HSEsol predicts that LiLa2RuO6 (space group C2/m) (remark: not the ground state) has a computed band gap of 2.08 eV. PBEsol predicts that intermetallic W8NbMo (space group P-1) (under biaxial strain of -1.5% in the (001) plane) has a lowest optical phonon at the zone centre (negative if imaginary) of 138.8 cm⁻¹. r2SCAN gives strontium lead selenide (SrPb3Se4) (space group Cmmm) (cell parameters taken from SrPb3S4) a lowest optical phonon at the zone centre (negative if imaginary) of 37.78 cm⁻¹. PBEsol gives YScBi2O8 (space group P2) (remark: doubtful) a mean electronic relative permittivity of 6.143 and a long-wavelength refractive index (mean over directions) of 2.478. mBEEF gives AlGa3P2Bi2 (space group C2) (remark: doubtful: the gap is so narrow that the bands may be inverted) a mean electron effective mass of 0.03 electron masses. PET-MAD-S 1.6 (machine-learned potential) gives RbK2F3 (space group Immm) a lowest optical phonon at the zone centre (negative if imaginary) of -70.94 cm⁻¹. TM gives intermetallic Y3CuPd2In3 (space group P-6) a density of states within about 0.4 eV of the Fermi level of 0.610 states/eV per atom and an energy of mixing from YCuIn and YPdIn in the P-62m structure of 7.653 meV/atom. r2SCAN predicts that In2Si2S3O3 (space group P1) (uniaxial strain ε = -1% along [001]) (remark: without LO-TO splitting) has a highest zone-center phonon frequency of 879 cm⁻¹. AM05 gives InGaPAs (space group Pmc21) (remark: doubtful: it includes the strain energy of another functional's geometry) a formation energy of -0.27 eV per atom. MACE-MPA-0 (machine-learned potential) gives Cs2SrMnI4Br2 (space group I4/mmm) (remark: doubtful: the cell and its end members may not have kept one structure) an energy of mixing from Cs2SrMnBr6 and Cs2SrMnI6 in the Fm-3m structure of -2.352 meV/atom. r2SCAN gives strontium zinc oxide (SrZnO2) (space group R-3m) (under biaxial strain of -1.2% in the (0001) plane) a volume of 18.6 Å³ per atom. In experiments on unstrained SrZnO2 (Pnma), the volume is 13.90 Å³/atom (diffraction). r2SCAN predicts that RuRh3Pt4 (space group P4/mmm) has a volume of 14.7 Å³ per atom. r²SCAN+D3(BJ) predicts that uzonite (As4S5) (under 2 GPa pressure) has a computed band gap of 1.71 eV. HSE06+D3(BJ) gives TaNbO2I6 (space group Cm) (remark: doubtful) a hole mass (harmonic mean over directions) of 0.770 m_e. HSE06 predicts that ilmenite CdSnO3 (space group R-3) has a computed smallest direct gap of 2.871 eV. In the lab, it shows a band gap of 3.07 eV (ilmenite). PET-OMat-S (machine-learned potential) predicts that In2Al2N3Sb (space group Pm) has a volume of 17.0 Å³ per atom. PBEsol gives NaLi2As (space group R3m) a volume of 20.6 Å³ per atom. LDA predicts that β-BeO has a bulk modulus of 219 GPa. When BeO (wurtzite, P63mc) is measured, the bulk modulus is 212 GPa (isothermal). GW (G₀W₀@r²SCAN) predicts that Ba2ZrGeO6 (space group Fm-3m) has a computed band gap of 5.78 eV. PET-OMat-S (machine-learned potential) gives potassium strontium phosphide (KSrP) (space group F-43m) (remark: without LO-TO splitting) a highest zone-center phonon frequency of 182 cm⁻¹. r²SCAN+D3(BJ) predicts that Ga2SnSi3O11 (space group P1) has a volume of 13.5 Å³ per atom. PET-OMat-S (machine-learned potential) predicts that InGaP2 (space group Cmmm) has a volume of 24.9 Å³ per atom. BEEF-vdW predicts that manganese gallium germanide (MnGaGe) (space group P4/nmm) (uniaxial strain ε = -1.6% along [100]) (remark: doubtful) has an energy relative to the unstrained cell of 1.241 meV/atom and a uniaxial stress, positive in tension of -1.490 GPa. vdW-DF3-opt1 gives intermetallic Zr2Ru (space group I4/mmm) a density of states within about 0.2 eV of the Fermi level of 0.929 states/eV per atom and a mean Fermi velocity of 3.474 10⁵ m/s. LDA predicts that lithium tin arsenide (LiSnAs) (space group R-3m) has a shear modulus (Hill average) of 30.62 GPa, a Young's modulus (Hill average) of 75.32 GPa, an elastic constant C11 of 94.92 GPa, an elastic constant C12 of 33.99 GPa, an elastic constant C13 of 26.27 GPa and an elastic constant C33 of 64.99 GPa. r2SCAN predicts that intermetallic Mg3RhGa2 (space group Immm) (uniaxial strain ε = +1% along [100]) has a density of states within about 0.2 eV of the Fermi level of 0.428 states/eV per atom. r2SCAN predicts that intermetallic TaPd3 (space group Fmmm) has a density of states within about 0.4 eV of the Fermi level of 0.366 states/eV per atom. r2SCAN gives lanthanum yttrium oxide (La3YO) (space group Pm-3m) (under 1 GPa pressure) a lowest optical phonon at the zone centre (negative if imaginary) of 87.12 cm⁻¹. optB88-vdW predicts that LaBiAl2O6 (space group Imm2) has a computed smallest direct gap of 2.779 eV. r²SCAN+D3(BJ) predicts that tin hafnium tantalum sulfide (SnHfTa2S8) (space group P2/m) has a computed band gap of 0.00 eV. TASK gives lanthanum niobium selenide (LaNbSe4) (space group P2/c) a mean electron effective mass of 1.10 electron masses. LDA predicts that cadmium thallium fluoride (CdTlF6) (space group P-1) has a volume of 13.7 Å³ per atom.